Boltzmann equation in r2SCAN predicts that LaBO3 (lanthanum borate) (space group Pnma, no. 62) has a ratio of coherence conductivity κ_c to total lattice thermal conductivity κ_L at room temperature (BTE with the r2SCAN functional) of 7.34 %, a max/min LTC anisotropy at room temperature (DFT-r2SCAN + BTE) of 1.03, a lattice thermal conductivity along the least conductive direction at room temperature (BTE, r2SCAN) of 4.04 W/m-K, a mean relative phonon linewidth at room temperature (BTE, r2SCAN) of 2.28 %, a Tr(κ_L)/3 at room temperature from DFT (r2SCAN) and the Boltzmann transport equation of 4.10 W/m-K and a direction-averaged κ_L (r2SCAN, 300 K, 20 nm grains) of 2.24 W/m-K.

Boltzmann equation in r2SCAN+rVV10 predicts that Cs2SnSe3 (space group C2/m, no. 12) has a ratio of coherence conductivity κ_c to total lattice thermal conductivity κ_L at room temperature (BTE with the r2SCAN functional) of 30.40 %, a max/min LTC anisotropy at room temperature (DFT-r2SCAN + BTE) of 2.13, a lattice thermal conductivity along the least conductive direction at room temperature (BTE, r2SCAN) of 0.22 W/m-K, a mean relative phonon linewidth at room temperature (BTE, r2SCAN) of 6.74 % and a Tr(κ_L)/3 at room temperature from DFT (r2SCAN) and the Boltzmann transport equation of 0.36 W/m-K.

Boltzmann equation in r2SCAN gives stannite Cu2CdSiTe4 (space group I-42m, no. 121) a ratio of coherence conductivity κ_c to total lattice thermal conductivity κ_L at room temperature (BTE with the r2SCAN functional) of 2.00 %, a max/min LTC anisotropy at room temperature (DFT-r2SCAN + BTE) of 1.29, a lattice thermal conductivity along the least conductive direction at room temperature (BTE, r2SCAN) of 4.11 W/m-K, a mean relative phonon linewidth at room temperature (BTE, r2SCAN) of 1.50 % and a lattice thermal conductivity (κ_xx + κ_yy + κ_zz)/3 at room temperature in r2SCAN of 4.9 W/m-K.

Boltzmann equation in r2SCAN+rVV10 gives RbYTe2 (space group P63/mmc) a ratio of coherence conductivity κ_c to total lattice thermal conductivity κ_L at room temperature (BTE with the r2SCAN functional) of 3.28 %, a max/min LTC anisotropy at room temperature (DFT-r2SCAN + BTE) of 1.57, a lattice thermal conductivity along the least conductive direction at room temperature (BTE, r2SCAN) of 1.97 W/m-K, a mean relative phonon linewidth at room temperature (BTE, r2SCAN) of 1.38 % and a Tr(κ_L)/3 at room temperature from DFT (r2SCAN) and the Boltzmann transport equation of 2.73 W/m-K.

Boltzmann equation in r2SCAN gives Cu2ZnSiSe2S2 (space group C2) a ratio of coherence conductivity κ_c to total lattice thermal conductivity κ_L at room temperature (BTE with the r2SCAN functional) of 1.71 %, a maximum-to-minimum directional phonon thermal conductivity ratio at room temperature from the r²SCAN functional of 1.05, a lattice thermal conductivity along the least conductive direction at room temperature (r2SCAN) of 5.56 W/m-K, an average frequency-normalised phonon broadening at room temperature at the r2SCAN level of 2.4 % and a Tr(κ_L)/3 at room temperature from DFT (r2SCAN) and the Boltzmann transport equation of 5.69 W/m-K.

Boltzmann equation in r2SCAN+rVV10 predicts that AgIn2AsTe2 (space group I-4m2, no. 119) has a ratio of coherence conductivity κ_c to total lattice thermal conductivity κ_L at room temperature (BTE with the r2SCAN functional) of 4.24 %, a max/min LTC anisotropy at room temperature (DFT-r2SCAN + BTE) of 1.82, a lattice thermal conductivity along the least conductive direction at room temperature (BTE, r2SCAN) of 1.26 W/m-K, a mean relative phonon linewidth at room temperature (BTE, r2SCAN) of 4.79 %, a Tr(κ_L)/3 at room temperature from DFT (r2SCAN) and the Boltzmann transport equation of 1.96 W/m-K and an average lattice thermal conductivity at room temperature for a grain size of 20 nm (r2SCAN+rVV10) of 0.930 W/m-K.

Boltzmann equation in r2SCAN predicts that Ga2SiO5 (space group I4_1/amd, no. 141) has a ratio of coherence conductivity κ_c to total lattice thermal conductivity κ_L at room temperature (BTE with the r2SCAN functional) of 5.59 %, a max/min LTC anisotropy at room temperature (DFT-r2SCAN + BTE) of 2.27, a lattice thermal conductivity along the least conductive direction at room temperature (BTE, r2SCAN) of 5.91 W/m-K, a mean relative phonon linewidth at room temperature (BTE, r2SCAN) of 2.03 % and a lattice thermal conductivity (κ_xx + κ_yy + κ_zz)/3 at room temperature in r2SCAN of 10.92 W/m-K.

Boltzmann equation in r2SCAN+rVV10 predicts that zinc-blende gallium phosphide (space group F-43m, no. 216) has a ratio of coherence conductivity κ_c to total lattice thermal conductivity κ_L at room temperature (BTE with the r2SCAN functional) of 0.41 %, a max/min LTC anisotropy at room temperature (DFT-r2SCAN + BTE) of 1.00, a lattice thermal conductivity along the least conductive direction at room temperature (BTE, r2SCAN) of 106.58 W/m-K, a mean relative phonon linewidth at room temperature (BTE, r2SCAN) of 0.52 %, a Tr(κ_L)/3 at room temperature from DFT (r2SCAN) and the Boltzmann transport equation of 106.58 W/m-K and an average lattice thermal conductivity at room temperature for a grain size of 50 nm (r2SCAN+rVV10) of 15.7 W/m-K. In experiments on it, the thermal conductivity is 75.2 W/(m K) (cubic, 298 K).

Boltzmann equation in r2SCAN+rVV10 gives ordered Sr0.75Ca0.25O (space group Cmmm, no. 65) a ratio of coherence conductivity κ_c to total lattice thermal conductivity κ_L at room temperature (BTE with the r2SCAN functional) of 3.65 %, a max/min LTC anisotropy at room temperature (DFT-r2SCAN + BTE) of 1.16, a lattice thermal conductivity along the least conductive direction at room temperature (BTE, r2SCAN) of 7.38 W/m-K, a mean fractional phonon linewidth ⟨Γ/ω⟩ at room temperature from vdW-corrected r²SCAN of 2.9 % and an average lattice thermal conductivity at room temperature (r2SCAN+rVV10) of 8.07 W/m-K.

Boltzmann equation in r2SCAN predicts that HgBeTe2 (space group I-42d, no. 122) has a ratio of coherence conductivity κ_c to total lattice thermal conductivity κ_L at room temperature (BTE with the r2SCAN functional) of 5.17 %, a max/min LTC anisotropy at room temperature (DFT-r2SCAN + BTE) of 1.09, a lattice thermal conductivity along the least conductive direction at room temperature (BTE, r2SCAN) of 1.58 W/m-K, a mean relative phonon linewidth at room temperature (BTE, r2SCAN) of 2.49 %, a Tr(κ_L)/3 at room temperature from DFT (r2SCAN) and the Boltzmann transport equation of 1.68 W/m-K and a direction-averaged κ_L (r2SCAN, 300 K, 20 nm grains) of 0.566 W/m-K.

Boltzmann equation in r2SCAN+rVV10 gives rhombohedral zinc indium sulfide a ratio of coherence conductivity κ_c to total lattice thermal conductivity κ_L at room temperature (BTE with the r2SCAN functional) of 2.82 %, a max/min LTC anisotropy at room temperature (DFT-r2SCAN + BTE) of 3.65, a lattice thermal conductivity along the least conductive direction at room temperature (BTE, r2SCAN) of 1.49 W/m-K, a mean relative phonon linewidth at room temperature (BTE, r2SCAN) of 2.62 % and a Tr(κ_L)/3 at room temperature from DFT (r2SCAN) and the Boltzmann transport equation of 4.12 W/m-K.

Boltzmann equation in r2SCAN+rVV10 gives SrGa4Se7 (space group Pmn2_1, no. 31) a ratio of coherence conductivity κ_c to total lattice thermal conductivity κ_L at room temperature (BTE with the r2SCAN functional) of 15.65 %, a max/min LTC anisotropy at room temperature (DFT-r2SCAN + BTE) of 2.06, a lattice thermal conductivity along the least conductive direction at room temperature (BTE, r2SCAN) of 0.59 W/m-K, a mean relative phonon linewidth at room temperature (BTE, r2SCAN) of 2.08 % and a Tr(κ_L)/3 at room temperature from DFT (r2SCAN) and the Boltzmann transport equation of 0.96 W/m-K.

Boltzmann equation in r2SCAN+rVV10 gives MgSnP2 (space group I-42d, no. 122) a ratio of coherence conductivity κ_c to total lattice thermal conductivity κ_L at room temperature (BTE with the r2SCAN functional) of 0.71 %, a max/min LTC anisotropy at room temperature (DFT-r2SCAN + BTE) of 1.14, a lattice thermal conductivity along the least conductive direction at room temperature (BTE, r2SCAN) of 17.86 W/m-K, a mean relative phonon linewidth at room temperature (BTE, r2SCAN) of 0.75 %, a Tr(κ_L)/3 at room temperature from DFT (r2SCAN) and the Boltzmann transport equation of 18.68 W/m-K and an average lattice thermal conductivity at room temperature for a grain size of 20 nm (r2SCAN+rVV10) of 3.13 W/m-K.

Boltzmann equation in r2SCAN+rVV10 predicts that 2H-SnS2 (space group P-3m1) has a ratio of coherence conductivity κ_c to total lattice thermal conductivity κ_L at room temperature (BTE with the r2SCAN functional) of 0.75 %, a κ_lat anisotropy (most conductive over least conductive direction) at room temperature in r2SCAN with a dispersion correction of 6.92, a lattice thermal conductivity along the least conductive direction at room temperature (BTE, r2SCAN) of 2.34 W/m-K, a mean fractional phonon linewidth ⟨Γ/ω⟩ at room temperature from vdW-corrected r²SCAN of 1.9 % and a Tr(κ_L)/3 at room temperature from DFT (r2SCAN) and the Boltzmann transport equation of 11.57 W/m-K. In the lab, SnS2 (P-3m1) shows a thermal conductivity of 3.45 W/(m K) (nanostructure, 16 nm, in the basal plane, 295 K, microfabricated thermoelectric measurement platform).

Boltzmann equation in r2SCAN predicts that ordered AgBTe1.5Se0.5 (space group C2, no. 5) has a ratio of coherence conductivity κ_c to total lattice thermal conductivity κ_L at room temperature (BTE with the r2SCAN functional) of 21.61 %, a max/min LTC anisotropy at room temperature (DFT-r2SCAN + BTE) of 1.37, a lattice thermal conductivity along the least conductive direction at room temperature (BTE, r2SCAN) of 0.61 W/m-K, a mean relative phonon linewidth at room temperature (BTE, r2SCAN) of 4.45 % and a lattice thermal conductivity (κ_xx + κ_yy + κ_zz)/3 at room temperature in r2SCAN of 0.752 W/m-K.

Boltzmann equation in r2SCAN gives pyrite-type MgSe2 (space group Pa-3) a ratio of coherence conductivity κ_c to total lattice thermal conductivity κ_L at room temperature (BTE with the r2SCAN functional) of 2.39 %, a max/min LTC anisotropy at room temperature (DFT-r2SCAN + BTE) of 1.00, a lattice thermal conductivity along the least conductive direction at room temperature (BTE, r2SCAN) of 6.41 W/m-K, a mean relative phonon linewidth at room temperature (BTE, r2SCAN) of 1.25 % and a lattice thermal conductivity (κ_xx + κ_yy + κ_zz)/3 at room temperature in r2SCAN of 6.4 W/m-K.

Boltzmann equation in r2SCAN predicts that Ruddlesden–Popper Ba3Zr2O7 has a ratio of coherence conductivity κ_c to total lattice thermal conductivity κ_L at room temperature (BTE with the r2SCAN functional) of 13.61 %, a max/min LTC anisotropy at room temperature (DFT-r2SCAN + BTE) of 1.87, a lattice thermal conductivity along the least conductive direction at room temperature (BTE, r2SCAN) of 2.06 W/m-K, an average frequency-normalised phonon broadening at room temperature at the r2SCAN level of 4.5 % and a Tr(κ_L)/3 at room temperature from DFT (r2SCAN) and the Boltzmann transport equation of 3.26 W/m-K.

Boltzmann equation in r2SCAN predicts that α-manganese sulfide has a ratio of coherence conductivity κ_c to total lattice thermal conductivity κ_L at room temperature (BTE with the r2SCAN functional) of 3.28 % and a mean relative phonon linewidth at room temperature (BTE, r2SCAN) of 6.56 %.

Boltzmann equation in r2SCAN predicts that Ca2ZnO3 (space group Cmc2_1, no. 36) has a ratio of coherence conductivity κ_c to total lattice thermal conductivity κ_L at room temperature (BTE with the r2SCAN functional) of 3.17 %, a max/min LTC anisotropy at room temperature (DFT-r2SCAN + BTE) of 2.27, a lattice thermal conductivity along the least conductive direction at room temperature (r2SCAN) of 7.80 W/m-K, a mean relative phonon linewidth at room temperature (BTE, r2SCAN) of 2.07 % and a Tr(κ_L)/3 at room temperature from DFT (r2SCAN) and the Boltzmann transport equation of 11.48 W/m-K.

Boltzmann equation in r2SCAN gives ZnHfN2 (space group P3m1, no. 156) a ratio of coherence conductivity κ_c to total lattice thermal conductivity κ_L at room temperature (BTE with the r2SCAN functional) of 2.48 %, a max/min LTC anisotropy at room temperature (DFT-r2SCAN + BTE) of 1.35, a lattice thermal conductivity along the least conductive direction at room temperature (BTE, r2SCAN) of 6.99 W/m-K, a mean relative phonon linewidth at room temperature (BTE, r2SCAN) of 3.32 % and a lattice thermal conductivity (κ_xx + κ_yy + κ_zz)/3 at room temperature in r2SCAN of 8.6 W/m-K.

Boltzmann equation in r2SCAN predicts that CdTeO4 (cadmium tellurate) (space group Pbcn, no. 60) has a ratio of coherence conductivity κ_c to total lattice thermal conductivity κ_L at room temperature (BTE with the r2SCAN functional) of 5.00 %, a max/min LTC anisotropy at room temperature (DFT-r2SCAN + BTE) of 1.71, a lattice thermal conductivity along the least conductive direction at room temperature (BTE, r2SCAN) of 3.74 W/m-K, a mean relative phonon linewidth at room temperature (BTE, r2SCAN) of 1.70 % and a lattice thermal conductivity (κ_xx + κ_yy + κ_zz)/3 at room temperature in r2SCAN of 4.78 W/m-K.

Boltzmann equation in r2SCAN gives CdAuO2 (space group P-1, no. 2) a ratio of coherence conductivity κ_c to total lattice thermal conductivity κ_L at room temperature (BTE with the r2SCAN functional) of 1.77 %, a max/min LTC anisotropy at room temperature (DFT-r2SCAN + BTE) of 2.19, a lattice thermal conductivity along the least conductive direction at room temperature (BTE, r2SCAN) of 5.46 W/m-K, a mean relative phonon linewidth at room temperature (BTE, r2SCAN) of 1.61 %, a Tr(κ_L)/3 at room temperature from DFT (r2SCAN) and the Boltzmann transport equation of 8.22 W/m-K and a direction-averaged κ_L (r2SCAN, 300 K, 20 nm grains) of 3.19 W/m-K.

Boltzmann equation in r2SCAN+rVV10 gives AlGeTe3 (space group P-31m, no. 162) a ratio of coherence conductivity κ_c to total lattice thermal conductivity κ_L at room temperature (BTE with the r2SCAN functional) of 3.85 %, a max/min LTC anisotropy at room temperature (DFT-r2SCAN + BTE) of 4.81, a lattice thermal conductivity along the least conductive direction at room temperature (dispersion-corrected r2SCAN) of 1.06 W/m-K, a mean fractional phonon linewidth ⟨Γ/ω⟩ at room temperature from vdW-corrected r²SCAN of 2.4 % and a Tr(κ_L)/3 at room temperature from DFT (r2SCAN) and the Boltzmann transport equation of 3.75 W/m-K.

Boltzmann equation in r2SCAN+rVV10 gives β-indium monoselenide (space group P6_3/mmc, no. 194) a ratio of coherence conductivity κ_c to total lattice thermal conductivity κ_L at room temperature (BTE with the r2SCAN functional) of 0.43 %, a max/min LTC anisotropy at room temperature (DFT-r2SCAN + BTE) of 7.51, a lattice thermal conductivity along the least conductive direction at room temperature (BTE, r2SCAN) of 1.61 W/m-K, a mean relative phonon linewidth at room temperature (BTE, r2SCAN) of 0.90 % and a Tr(κ_L)/3 at room temperature from DFT (r2SCAN) and the Boltzmann transport equation of 8.58 W/m-K. Measurements on InSe (R3m) find a thermal conductivity of 0.76 W/(m K) (along c, 295 K, time-domain thermoreflectance).